Computed values

When In2Cu [P-3m1] is calculated with PBE, the V/N is 21 Å³ per atom.
When orthorhombic PtSi is calculated with PET-MAD-S 1.6 (machine-learned potential), the V/N is 15 Å³ per atom. Experimentally, PtSi (Pnma) has a volume of 14.95 Å³/atom (diffraction).
When CsSnClIBr [P4/mmm] (-2.4% uniaxial strain along [100]) is calculated with r2SCAN, the V/N is 40 Å³ per atom.
We ran LDA on TiZr2HfO8 [Pmm2, No. 25] and found that its V/N is 10 Å³ per atom.
We ran PET-OMAD-S (machine-learned potential) on InTlSe2 [I4/mcm] (+0.75% biaxial strain in the (001) plane) and found that its V/N is 26 Å³ per atom. In the lab, unstrained InTlSe2 (I4/mcm) shows a volume of 27.90 Å³/atom (diffraction).
When K5AuAs2 [P63/mmc] (+1.6% biaxial strain in the (10-10) plane) is calculated with PBEsol, the V/N is 34 Å³ per atom. Measurements on unstrained K5AuAs2 (P63/mmc) find a volume of 34.15 Å³/atom (diffraction).
When B3N2Sb [P31m, No. 157] is calculated with rev-vdW-DF2, the V/N is 14 Å³ per atom.
When Cu2Au [I4/mmm, No. 139] (+1% axial strain in the [110] direction) is calculated with PBE, the V/N is 14 Å³ per atom.